Computed values

| crystal | symmetry | system | measured | method | volume [Å³/atom] |
|---|---|---|---|---|---|
| Ta₈AlGaGe₂ | P422, #89 | -1.2% biaxial strain in the (001) plane | - | PET-OMAD-S (machine-learned potential) | 16.3 |
| TaNbV | Imma, #74 | - | - | PBEsol | 16.4 |
| ScAlN₂ | Pmmm, #47 | - | - | PET-OMAD-S (machine-learned potential) | 9.8 |
| TaWMoC₃ | R3, #146 | - | - | vdW-DF2 | 11.5 |
| GeTe2 | P41212 | - | - | LDA | 30.3 |
| MgSiO3 post-perovskite | Cmcm | +1% uniaxial strain along [010] | unstrained MgSiO3 (Pbca): volume = 10.42 Å³/atom (diffraction) | SCAN+rVV10 | 8.1 |
| Ta₅Mo | Cmmm, #65 | - | - | HSE06 | 17.6 |
| SnWMoS₆ | Cm, #8 | - | - | MACE-MPA-0+D3(BJ) (machine-learned potential) | 19.5 |
| ZnTiF₆ | Fm3̄m, #225 | - | - | HSE06 | 14.7 |
| ScAl₂GaN₄ | Pmm2, #25 | - | - | PET-MAD-S 1.6 (machine-learned potential) | 11.6 |
| AlCoMoNi | Pmmm | - | - | PBEsol | 12.4 |
| Pt3Ag5 | R-3m | - | - | EAM (force field) | 15.5 |
| Sc₂SiO₂ | I4/mmm, #139 | - | - | r2SCAN+rVV10 | 15.5 |
| Ti₂AlC | R3m, #160 | - | - | PET-OMat-S (machine-learned potential) | 14.0 |
| PdAgAl₂ | P4/mmm, #123 | - | - | r2SCAN | 15.1 |
| InGa₂PSb₂ | P3m1, #156 | at 6 GPa | - | r2SCAN | 25.5 |
| CaCoOS | Cmc2₁, #36 | - | - | r2SCAN | 16.6 |
| Zr₂Al | I4/mcm, #140 | - | - | LDA | 19.9 |
| SiSn | Pmm2, #25 | - | - | GFN1-xTB (tight binding) | 27.1 |
| rhombohedral perovskite LaAlO₃ | - | - | volume = 10.85 Å³/atom (diffraction) | PBEsol+D3(BJ) | 10.6 |
| ZrSe₂ | P6₃mc, #186 | - | - | r2SCAN+rVV10 | 26.0 |
| Y₂InTaO₇ | Ama2, #40 | - | - | MACE-MPA-0 (machine-learned potential) | 13.4 |
| ZrSi₂C₃ | I4̄m2, #119 | - | - | r2SCAN | 12.3 |
| LaLuO3 | Pnma | - | - | MACE-MPA-0 (machine-learned potential) | 14.6 |